1. ordered Mg0.8Zn0.2O [I4/m], neutral vacancy on the O sublattice (next to 4 Mg and 2 Zn), 40 atoms per supercell: HSE06@PBE calculated widest DOS gap near the Fermi level EF 3.271 eV, calculated E_gap (HOMO-LUMO) 3.271 eV
2. ordered MgSn0.5Ge0.5O3 [R3], In-for-Sn substitution, substitution level 1/4: LAK total spin magnetic moment of the cell 1 μB, largest on-site spin moment 0.160 μB
3. ordered Mg0.2Hg0.8S [I-4m2], (100) facet, slab thickness = 4.1 Å: MACE-MPA-0 (machine-learned potential) surface energy per unit area 0.2 J m-2
4. ZrTiNbN3 [Imm2], neutral Zr vacancy, 30-atom cell: PBE average outward relaxation of the first-neighbor shell around the defect 0.027 Å, maximum displacement of a host atom from its unrelaxed position 0.192 Å
5. CrSn2 [P6_422], (0001) facet, slab thickness = 9.9 Å: LDA net magnetic moment μ 0.8 μB/atom
6. HfSiO4 [F-43m], (110) facet, slab thickness = 11.7 Å: r2SCAN ionisation energy 5.6 eV
7. Sn6Ge3PbSi2 [C2], (100) facet, slab thickness = 19.9 Å: RPBE work function φ 4.3 eV
8. GaSc2N3 [P-3m1], (10-10) facet, slab thickness = 5.5 Å: PET-OMAD-S (machine-learned potential) surface energy per unit area 2.1 J m-2
9. In3Al3P3Sb2As [P31m], (10-10) facet, slab thickness = 18.9 Å: B3LYP calculated direct gap Eg,dir 1.555 eV
10. TiW3Al2C2 [P3m1], Mo-for-W substitution (site 2 of 3), substitution level 1/12: r2SCAN substitution energy E_sub -0.5 eV
11. SnGe5 [P3m1], (11-20) facet, H-terminated 8.4 Å slab: PBE ionisation energy 4.5 eV
12. TiNbCN [C2/m]: r2SCAN+rVV10 average DOS within approximately ±0.2 eV of the Fermi level 0.352 states/eV per atom
13. ordered Zr0.4Ti0.6N [C2/m], (001) facet, slab thickness = 9.8 Å: PBE average DOS within approximately ±0.2 eV of the Fermi level 0.421 states/eV per atom
14. HfNbAlC [P-3m1], B substituting for C (next to 6 Hf), 1 in 8: r2SCAN substitution energy E_sub 1.6 eV
15. Pd [Fm-3m]: r2SCAN+rVV10 (remark: doubtful) average DOS within approximately ±0.4 eV of the Fermi level 1.520 states/eV per atom
16. CoNiB [Ima2], (010) facet, slab thickness = 7.5 Å: PBE calculated band gap 0.0 eV
17. GaSb, (100) film, about 11 Å thick, with Bi for the outermost Sb: LDA work function φ 4.2 eV
18. Nb2Cr2CN [P4mm], (110) facet, slab thickness = 4.3 Å: SevenNet-0 (machine-learned potential) surface energy per unit area 1.8 J m-2
19. Te5Se [C2]: PBEsol+D3(BJ) (remark: doubtful: it relaxed to a cell whose proportions differ from the given one's by over 8%) mixing enthalpy (reference states: Se and Te, both in space group P3121) -3.761 meV per atom
20. Cd3Hg3S3Te2Se [P31m]: PBE V/N 30 A^3/atom
21. EuO [Fm-3m]: PET-OMat-S (machine-learned potential) V/N 16 A^3/atom; vs observed: volume 17.01 Å³/atom (diffraction)
22. La4MnFe3Si4 [I-42m]: PBE (remark: doubtful: it includes the strain energy of another functional's geometry) energy relative to the composition-weighted average of LaFeSi and LaMnSi in their P4/nmm forms 7.756 meV per atom
23. ordered Sn0.375Si0.625 [P-43m]: PBEsol harmonic average of the effective mass of holes over crystal directions 0.159 m0, polycrystalline shear modulus in the Voigt-Reuss-Hill approximation 41.97 GPa, E_Hill 104.5 GPa, maximum zone-centre phonon frequency ω_max of the modelled cell 424.0 cm⁻¹, mixing enthalpy (reference states: Si and Sn, both in space group Fd-3m) 134.7 meV per atom, Poisson's ratio (Hill) 0.244
24. wurtzite CdSe [P6_3mc], neutral vacancy on the Cd sublattice, 36 atoms per supercell: PBE+D3(BJ) (remark: doubtful) total spin magnetic moment of the cell 0.484 μB, largest on-site spin moment 0.091 μB